K$_3$AuGe$_4$(100) surface (Pmmn), thickness t = 16.4 Å | PET-OMAD-S (machine-learned potential) | surface energy: 0.30 J/m2
L11 NiCu(11$\bar{2}$0) surface, thickness t = 7.5 Å | revPBE | work function: 4.26 eV
Cr$_2$In(110) surface (I4/mmm), thickness t = 8.5 Å | r2SCAN | density of states within about 0.2 eV of the Fermi level: 0.602 states/eV per atom
TiPtSi$_2$ (Pmn2$_1$) | PBEsol | volume: 14.2 Å³/atom
indium phosphide(110) surface, thickness t = 10.5 Å | PBE | surface energy: 0.58 J/m2 [measured: surface energy 0.86 J/m² (single crystal, (110) face, indentation bend fracture)]
NaCrSe$_2$ (R$\bar{3}$m), Ca dopant on a Na site, 1 out of 7 | LDA | substitution energy: -1.11 eV
ordered ZrSe$_{0.5}$Te$_{1.5}$ (P3m1), neutral missing Te atom (site 3 of 3), 24-atom supercell, elemental reference states | PET-MAD-S 1.6 (machine-learned potential) (remark: doubtful: it includes the strain energy of another functional's geometry) | formation energy: 2.59 eV
ScGe$_2$NbO$_8$ (I$\bar{4}$) | PBEsol | lattice constant a: 4.793 Å | lattice constant c: 10.41 Å
Al2 Ce1 La1 Si2 (Imm2), (010) face, 4.3 Å film | PBEsol | density of states within about 0.2 eV of the Fermi level: 1.627 states/eV per atom | spin polarisation near the Fermi level: 59.17 % | largest spin moment on one atom: 0.896 μB
magnesium metagermanate(001) surface (C2/m), thickness t = 11.8 Å | PBE | electron affinity: 4.49 eV
antifluorite potassium hexachloroplatinate | MACE-MPA-0 (machine-learned potential) | volume: 28.4 Å³/atom [measured: volume 25.77 Å³/atom (295 K, diffraction)]
SnSi$_2$Ge$_3$(11$\bar{2}$0) surface (P3m1), H-terminated 6.1 Å slab | revPBE | electron affinity: 2.94 eV